We ran r2SCAN+SOC on a Sc-on-Zr substitution (site 1 of 2) in Hf3Zr4TaN8 (R-3m, #166) (sublattice concentration 1/8) and found that its DOS within ~0.4 eV of EF is 0.311 states/eV per atom. We ran HSE03 on InAlTe3(100) surface (P2_1/c, #14) (film thickness 12.4 Å) and found that its computed Eg is 1.49 eV. We ran r2SCAN+rVV10 on β′-molybdenum trioxide (P2_1/c, #14) and found that its formation energy is -2.09 eV/atom. Experimentally, MoO3 (Pnma) has a formation enthalpy of -745.3 kJ/mol (298 K, Kubaschewski thermochemical tables). When Hf2ZrIn3(010) surface (Cmmm, #65) (film thickness 13.1 Å) is calculated with optB88-vdW (remark: doubtful: it includes the strain energy of another functional's geometry), the γ_surf is 1.40 J/m^2. When Sc3GaAl4N8 (Cm) is calculated with r2SCAN, the unit cell dimension a is 21.13 Å, the unit-cell edge length b is 3.266 Å and the cell parameter along the c axis is 5.726 Å. We ran HSE06 on a Pb-on-Nb substitution (12-fold site) in Nb3B2 (P4/mbm, #127) (4.17% Pb doping) and found that its DOS within ~0.4 eV of EF is 0.236 states/eV per atom. When the (010) surface of Nb2WTiO8 (Cmmm) (3.4 Å film) is calculated with r2SCAN+rVV10, the DOS within ~0.2 eV of EF is 0.740 states/eV per atom. When TiCoNi4Al4 (Cm, #8) is calculated with vdW-DF2, the DOS within ~0.2 eV of EF is 0.481 states/eV per atom. When a Hg-on-Li substitution in LiSbF6 (lithium hexafluoroantimonate) (R-3, #148) (sublattice concentration 1/4) is calculated with r2SCAN+D4, the total spin moment per cell is 1 μ_B and the largest atomic spin magnetic moment is 0.372 μ_B. We ran HSE06 on the (010) surface of ScPtGaAl (Cmc21) (9.7 Å film) and found that its DOS within ~0.2 eV of EF is 0.423 states/eV per atom. When the (100) surface of BaSr2Pd2 (Cmc21) (4.5 Å film) is calculated with r2SCAN, the DOS within ~0.2 eV of EF is 0.759 states/eV per atom. We ran AM05 on Cu3Au-type PtCu3 and found that its V/N is 12.2 A^3/atom. When InAl5SbAs5 (Pm) is calculated with LDA, the computed Eg is 0.98 eV. We ran PBEsol on a neutral vacant Mg site in MgScTiS4 (Imma, #74) (supercell of 28 atoms) and found that its DOS within ~0.4 eV of EF is 0.424 states/eV per atom, its DOS spin polarization near EF is 15.35 %, its total spin moment per cell is 0.854 μ_B and its largest atomic spin magnetic moment is 0.267 μ_B. When Nb2Mn2Ru2AlGa (P-4m2, #115) is calculated with MACE-MPA-0 (machine-learned potential), the ΔE_mix vs. F-43m NbMnRuGa and F-43m NbMnRuAl is 3.191 meV per atom. We ran r2SCAN+SOC on a neutral Cu antisite on the Sc site (next to 3 Cu, 4 Ni and 1 Pd) in Sc4PdNi2Cu (R-3m, #166) (supercell of 32 atoms) and found that its DOS within ~0.4 eV of EF is 0.630 states/eV per atom. When the (100) surface of CoAlGe (P4/nmm) (5.8 Å film) is calculated with PET-OMat-S (machine-learned potential), the γ_surf is 1.35 J/m^2. When a Hf-on-Zr substitution in Zr2V3Ir (P6_3/mmc, #194) (25% Hf doping) is calculated with TM, the DOS within ~0.4 eV of EF is 1.007 states/eV per atom. We ran MACE-MPA-0 (machine-learned potential) on HfW3C4 (C2/m, #12) (remark: without LO-TO splitting) and found that its ω_max(Γ) is 616 cm-1. We ran PBEsol on Ag3SeF2 (Immm, #71) and found that its compression modulus is 68 GPa. We ran PBEsol on IrNiSn4 (P4/mmm) and found that its softest optical mode frequency at q = 0 (negative if unstable) is 81.25 cm-1. When HfPdCu(110) surface (I4mm, #107) (film thickness 7.1 Å) is calculated with r2SCAN, the DOS within ~0.2 eV of EF is 0.631 states/eV per atom. We ran r2SCAN on Ga5As3Se3 (Pmm2) and found that its elastic-constant Debye temperature TD is 282.0 K. We ran PET-OMat-S (machine-learned potential) on Sr2Ir2Si (C2/c, #15) and found that its compression modulus is 79 GPa. When TaRh5Ga4 (P4/mmm, #123) is calculated with r2SCAN, the unit cell dimension a is 2.940 Å and the cell parameter along the c axis is 16.09 Å. When a Mg-on-Bi substitution in Pd6ZnBi (P4/mmm, #123) (sublattice concentration 1/4) is calculated with HSE06, the DOS within ~0.4 eV of EF is 0.526 states/eV per atom. We ran TM on SrCaPtAl(11-20) surface (R3m, #160) (film thickness 8.6 Å) (remark: doubtful) and found that its DOS within ~0.2 eV of EF is 0.800 states/eV per atom. We ran WC on SrNi4P2 (Cmmm, #65) and found that its computed Eg is 0.00 eV. When FeNi2(110) surface (I4/mmm, #139) (film thickness 8.7 Å) is calculated with r2SCAN+rVV10, the net magnetic moment μ is 1.45 μB/atom. We ran HSE06 on the (10-10) surface of AuCrTe2 (R-3m) (10.3 Å film) (remark: doubtful: this k-mesh is coarse for a metal) and found that its E_vac − EF is 5.03 eV. We ran r2SCAN on the (110) surface of V3Ru (Fm-3m) (10.4 Å film) and found that its E_vac − EF is 4.69 eV. When a neutral vacant Ir site (next to 12 Ir) in RuIr3 (P4/mmm, #123) (iridium-rich, 32 atoms/cell) is calculated with HSE06 (remark: doubtful: it includes the strain energy of another functional's geometry), the E_form is 2.07 eV.